First-principles data

| Crystal | Space group | System | Theory | Remark | Result | measured |
|---|---|---|---|---|---|---|
| LaRhP | I41md | - | r2SCAN meta-GGA | - | share of the positive part of the expansion at 300 K that modes with a negative Grüneisen parameter cancel, by r2SCAN 0.00 %; mean linear thermal expansion at 300 K in the full quasi-harmonic approximation by r2SCAN 9.5 10⁻⁶/K | - |
| Ag2TiIn | Fm-3m, No. 225 | - | r2SCAN meta-GGA | - | formation energy 0.0 eV/atom | - |
| Sc5In2Bi2 | Cmce, No. 64 | - | r²SCAN+rVV10 | - | width of the hyperbolic range of photon energy 0.00 eV; chroma C* 1; lightness L* 70.8; redness a* 1; yellowness b* 0.0; least plasma energy over polarisations 0.79 eV | - |
| Li3Ni4SbO8 | C2/m | - | r²SCAN+U | - | bulk modulus 141 GPa | - |
| Zr2V2C3 | C2/m, No. 12 | (31-1)-oriented surface | r2SCAN meta-GGA | - | work function 3.8 eV | - |
| Sr2Sn3O8 | C2/m, No. 12 | - | HSE06 hybrid DFT | - | calculated band gap 4.1 eV | - |
| BaGe2P2 | P4_2mc, No. 105 | - | r2SCAN meta-GGA | - | magnetic moment 0.0 μB/atom | - |
| ZrTa4N | I4/mmm, No. 139 | - | r2SCAN meta-GGA | - | formation energy -0.6 eV/atom | - |
| In2AlAs3 | I-4m2, No. 119 | - | r²SCAN+rVV10 with independent particles and HSE06's gap | - | spread of the onset of absorption between polarisations 0.21 eV; electronic permittivity by independent particles 10.04; absorption coefficient at 589 nm 5.68 per μm | - |
| hexagonal gallium monotelluride | - | - | HSE06 hybrid DFT | - | calculated least direct gap 1.48 eV | GaTe (P63/mmc): smallest direct gap = 1.45 eV (film, optical transmission) |
| Sc6Bi5Te | C2/m, No. 12 | - | linear response in r²SCAN | - | electron-phonon coupling λ 0.14 | - |
| Ga4SnSb2Te | I-4, No. 82 | - | HSE06 hybrid DFT | - | calculated band gap 0.6 eV | - |
| bis(guanidinium) hexafluorosilicate | C2/m, No. 12 | - | r²SCAN+D4 | - | shear modulus 7 GPa; Young's modulus 19 GPa | - |
| MgRhSb | F-43m | - | r2SCAN meta-GGA | - | density 6.94 g/cm³; energy above competing phases 29 meV/atom; cohesive energy 3.80 eV/atom; states at Fermi level 0.56 per eV per atom | - |
| Ti3SnN2 | P63/mmc | - | r2SCAN meta-GGA | - | shear modulus 103 GPa; Young's modulus 260 GPa | - |
| pseudobrookite cobalt dititanate | - | - | HSE06 hybrid DFT | with a line 89% as strong at 171 cm⁻¹ | frequency of the strongest Raman line in HSE06 793 cm⁻¹ | - |